Q: What does DFT-PBEsol give for a neutral Ga vacancy in ScInGa2O6 (P-3m1) (30-atom cell)?
A: The M_tot per cell is 3 μ_B and the maximum spin magnetic moment on a single atom is 0.448 μ_B.

Task: estimate the MS2 result for the neutral point defect V_Sn in ScLiSn (No. 216) (24-site supercell).
Answer: electronic DOS in a window of about ±0.4 eV centered on the Fermi energy 0.371 states/eV per atom

Task: estimate the DFT (LDA) result for Ti2Ru2IrRhAl2 (No. 107).
Answer: electronic DOS in a window of about ±0.4 eV centered on the Fermi energy 0.311 states/eV per atom

Q: What does DFT-PBE give for MgCdTe2 (No. 160)?
A: The lattice parameter along the a axis is 4.646 Å and the c-axis lattice parameter is 22.68 Å.

Task: estimate the revPBE result for the (010) surface of Pb5Se2Te3 (C2/m) (6.3 Å film).
Answer: ionization potential 4.25 eV

Q: What does DFT (LDA) give for a GeSi2(11-20) slab (No. 164) (H-passivated thin film, t = 5.8 Å)?
A: The theoretical E_g is 1.41 eV.

Q: What does DFT (r2SCAN) give for the (110) surface of Ni3Zn2Ga (P4/mmm) (7.9 Å film)?
A: The WF is 4.72 eV.

Q: What does DFT-PBE give for the neutral point defect V_S in a sheet of WMo2S6 (36-site supercell)?
A: The electron affinity (EA) is 4.60 eV.

Q: What does DFT-PBEsol give for YRe2GeC (No. 63)?
A: The crystal density is 11.49 g/cm³, the mean nearest-neighbor separation is 2.201 Å, the lattice parameter along the a axis is 3.958 Å, the unit-cell edge length b is 10.79 Å, the c-axis lattice parameter is 7.388 Å and the Ge–neighbour distance averaged over the 6 closest atoms is 2.510 Å.

Task: estimate the PBE+D3 result for a neutral N vacancy (site 1 of 2) in beta-Si3N4 (P63/m) (28-atom cell).
Answer: M_tot per cell 1 μ_B and maximum spin magnetic moment on a single atom 0.269 μ_B

Task: estimate the PET-OMat-S (machine-learned potential) result for an In3PAs2(11-20) slab (No. 156) (film 4.3 angstroms in thickness).
Answer: surface energy σ 0.39 J m-2

Task: estimate the PET-OMat-S (machine-learned potential) result for the neutral point defect v_W in WVS2Se2 (No. 156) (vs. pure elements, 24 atoms/cell) (remark: doubtful: it includes the strain energy of another functional's geometry).
Answer: defect formation enthalpy ΔH_f 4.87 eV

Q: What does DFT-PBEsol give for GeSi3 (No. 156)?
A: The theoretical E_g (direct) is 0.610 eV.

Task: estimate the DFT-PBE result for a Fe2CoPd(110) slab (No. 123) (film 5.8 angstroms in thickness).
Answer: mean nearest-neighbor separation 2.464 Å, z_max − z_min of the slab's atomic positions 3.950 Å and minimum nearest-neighbour distance 2.369 Å

Q: What does DFT-PBE give for a (101) surface slab of PtPd (approximately 14 Å thick, {111} in cubic notation, with gold replacing the outermost platinum)?
A: The WF is 5.29 eV.

Task: estimate the rev-vdW-DF2 result for rhombohedral germanium(II) selenide.
Answer: theoretical E_g (direct) 0.442 eV
Measurements on GeSe (orthorhombic layered, Pnma) find a smallest direct gap of 1.21 eV (300 K, photoreflectance).

Q: What does BLYP give for the (001) surface of BaPtAs (P213) (13.4 Å film)?
A: The WF is 2.62 eV.

Q: What does PET-MAD-S 1.6 (machine-learned potential) give for BeZnGe2As2P2 (No. 5)?
A: The ΔH_f is -0.26 eV per atom.

Q: What does AM05 give for the point defect B_C in TaNbC2 (No. 166) (sublattice concentration 1/14)?
A: The electronic DOS in a window of about ±0.4 eV centered on the Fermi energy is 0.329 states/eV per atom.

Q: What does DFT (r2SCAN) give for a nanosheet of SnSSe (No. 12) (2 layers thick)?
A: The electron affinity (EA) is 5.26 eV.

Q: What does DFT (r2SCAN) give for an AlBN2(11-20) slab (No. 156) (film 7.1 angstroms in thickness)?
A: The electron affinity (EA) is 2.18 eV.

Q: What does rev-vdW-DF2 give for As substituting for Te in WZrS2Te2 (P-6m2) (1 in 8)?
A: The electronic DOS in a window of about ±0.4 eV centered on the Fermi energy is 0.510 states/eV per atom.

Task: estimate the DFT-PBE result for alpha-NaVO3 (C2/c).
Answer: theoretical E_g (direct) 3.310 eV
Experimentally, NaVO3 (C2/c) has a band gap of 3.1 eV (powder, 295 K, diffuse reflectance).

Task: estimate the DFT-PBE result for a LiAg2(0001) slab (No. 164) (film 13.7 angstroms in thickness).
Answer: mean nearest-neighbor separation 2.751 Å, z_max − z_min of the slab's atomic positions 11.17 Å and minimum nearest-neighbour distance 2.746 Å